Calculated properties

| Crystal | Symmetry | System | Functional | Remark | Result | expt. |
|---|---|---|---|---|---|---|
| CoMo2S4 | #12 | - | PBE | - | shortest distance between two atoms 2.309 Å | - |
| diamond cubic Si | Fd-3m | - | rSCAN | - | calculated band gap 0.71 eV | band gap 1.1 eV (diamond structure, 0 K) |
| TiIrBr6 | C2 | sheet, 1 layer | LDA | - | ionization energy 4.96 eV | - |
| In2AlP3 | I-4m2 | (100) surface, 8.1 Å film | PBEsol | - | ionization energy 5.36 eV | - |
| Ta3Mo3N4 | P4mm | O substituting for N (site 4 of 4), 5% O | PBE | - | density of states within about 0.4 eV of the Fermi level 0.333 states/eV per atom | - |
| Ga3In3S2Se4 | #8 | - | PET-OMat-S (machine-learned potential) | doubtful: it includes the strain energy of another functional's geometry | formation energy -0.52 eV/atom | - |
| ordered Sn0.25Si0.75 | #31 | neutral missing Sn atom (V_Sn), 32-atom supercell | r2SCAN | - | mean outward shift of the defect site's first shell of neighbours -0.311 Å; largest shift of a host atom 0.650 Å | - |
| FeB | #62 | - | LDA | - | volume 7.5 Å³/atom | volume 8.23 Å³/atom (300 K, diffraction) |
| ordered In0.4Ga0.6P | #160 | (11-20)-oriented surface, 4.0 Å thick | LDA | doubtful: it includes the strain energy of another functional's geometry | surface energy 0.71 J/m2 | - |
| ordered AgIn0.5Ga0.5Te2 | #82 | - | r2SCAN | - | elastic Debye temperature 172.4 K | - |
| Co6MoTa | #123 | W replacing Ta (W_Ta), on 1 of 4 sublattice sites | PET-MAD-S 1.6 (machine-learned potential) | - | substitution energy 0.80 eV | - |
| ordered Bi2S2.5Te0.5 | #12 | - | HSE06 | - | calculated band gap 1.19 eV | - |